Ge2C (I41/amd, no. 141) | PBEsol | E_form: 0.59 eV/atom
CaCrSe4 (I41/amd, no. 141) | PBEsol | lowest zone-center optical phonon frequency (negative if imaginary): -36.29 cm-1
Sr3CaZn2N4 (Amm2, no. 38) | PBEsol (remark: doubtful) | static dielectric constant: 22.6
B2 PdCu (Pm-3m) | LDA | average electron speed at the Fermi level: 3.800 10⁵ m/s | intraband plasma frequency ωp (isotropic average): 6.096 eV | ρ0λ averaged over transport directions: 8.326 10⁻¹⁶ Ω m²
rock-salt ZrN, uniaxial [110] strain of +1% | vdW-DF-cx | computed energy band gap: 0.00 eV [observed: unstrained ZrN (Fm-3m): band gap 0 eV (a metal, no gap)]
zinc-blende GaP (F-43m, no. 216), biaxial ε∥ = -0.8%, (001) plane | PBEsol (remark: without LO-TO splitting) | highest Γ-point phonon frequency: 361 cm-1 [observed: unstrained GaP (zinc blende, F-43m): highest zone-centre phonon 367 cm⁻¹ (Raman spectroscopy)]
6H-SiC (P63mc, no. 186), uniaxial [0001] strain of +3% | PBE0@PBE | computed energy band gap: 3.42 eV [observed: unstrained SiC (6H, P63mc): band gap 2.86 eV (300 K)]
B4 ZnO | PBEsol (remark: without LO-TO splitting) | highest Γ-point phonon frequency: 532 cm-1 [observed: highest zone-centre phonon 551.7 cm⁻¹ (single crystal, 10 K, inelastic neutron scattering)]
MoPt (Pmma, no. 51) | vdW-DF | volume: 15.9 Å^3/atom
CaB6 (Pm-3m, no. 221) | PET-OMAD-S (machine-learned potential) | polycrystalline longitudinal elastic wave velocity vl: 9.842 km s⁻¹ | transverse wave speed cT in a polycrystalline solid: 5.447 km s⁻¹ | Debye temperature from elastic wave velocities: 837.2 K [observed: Debye temperature 700 K (diffraction, x-ray)]
L10 NiCu | PBEsol (remark: doubtful) | average DOS within approximately ±0.2 eV of the Fermi level: 1.133 states/eV per atom
rock-salt CdS | PBEsol | GH: 38.33 GPa | Hill-averaged Young's modulus: 99.87 GPa | total energy per atom referenced to the wurtzite (B4) structure: 84.81 meV per atom | VRH Poisson's ratio: 0.303 | polycrystalline longitudinal elastic wave velocity vl: 4.723 km s⁻¹ | transverse wave speed cT in a polycrystalline solid: 2.512 km s⁻¹ [observed: CdS (P63mc): Young's modulus 45 GPa, transverse speed of sound 1.8 km/s (300 K); CdS (hexagonal, P63mc): shear modulus 15 GPa (polycrystal, 293 K), Poisson's ratio 0.38 (293 K, polycrystal average from single-crystal data); CdS (wurtzite, P63mc): longitudinal speed of sound 4.24 km/s]
CsCl-type LaCd | PBEsol | compression modulus: 51 GPa
CaZn2As2 (P-3m1, no. 164) | PET-OMAD-S (machine-learned potential) | compression modulus: 62 GPa
Cu (Fm-3m, no. 225) | r2SCAN | λ: 0.126 | electron mean free path at 300 K: 39.67 nm [observed: electron–phonon coupling constant 0.08 (femtosecond pump-probe reflectivity)]
TiTaIr2 (P4/mmm, no. 123) | PBEsol | lowest zone-center optical phonon frequency (negative if imaginary): 90.16 cm-1
β-cristobalite SiO2 (I-42d) | PBEsol (remark: without LO-TO splitting) | highest Γ-point phonon frequency: 1110 cm-1 [observed: SiO2 (rutile (stishovite), P42/mnm): highest zone-centre phonon 967 cm⁻¹ (Raman scattering)]
rock-salt LaSb (Fm-3m), -2% biaxial strain in the (001) plane | PBE+D3 (remark: doubtful) | average DOS within approximately ±0.2 eV of the Fermi level: 0.162 states/eV per atom
ScGa2AlN4 (Cmmm, no. 65) | rev-vdW-DF2 | computed lowest direct bandgap: 0.315 eV
hcp Zn (P63/mmc) | PBEsol | average DOS within approximately ±0.2 eV of the Fermi level: 0.181 states/eV per atom | average electron speed at the Fermi level: 14.29 10⁵ m/s
YGa2 (P6/mmm, no. 191), biaxial ε∥ = -1.5%, (11-20) plane | optB86b-vdW | average electron speed at the Fermi level: 6.271 10⁵ m/s
AlCu (R-3m, no. 166), constrained to the PtCu lattice | PBEsol | ρab (phonon-limited, 300 K): 5.821 μΩ-cm | c-axis electron-phonon resistivity at 300 K: 6.796 μΩ-cm | λ: 0.311 | electron mean free path at 300 K: 14.50 nm [observed: unstrained AlCu (C2/m): resistivity 11.4 μΩ cm, resistivity 8.7 μΩ cm (295 K)]
Hf2Si (I4/mcm, no. 140), constrained to the Hf2Ge lattice | PBEsol | ρab (phonon-limited, 300 K): 38.43 μΩ-cm | c-axis electron-phonon resistivity at 300 K: 15.54 μΩ-cm | λ: 0.299 | electron mean free path at 300 K: 8.184 nm
TaW2 (I4/mmm) | r2SCAN+rVV10 | average DOS within approximately ±0.2 eV of the Fermi level: 0.382 states/eV per atom | average electron speed at the Fermi level: 7.794 10⁵ m/s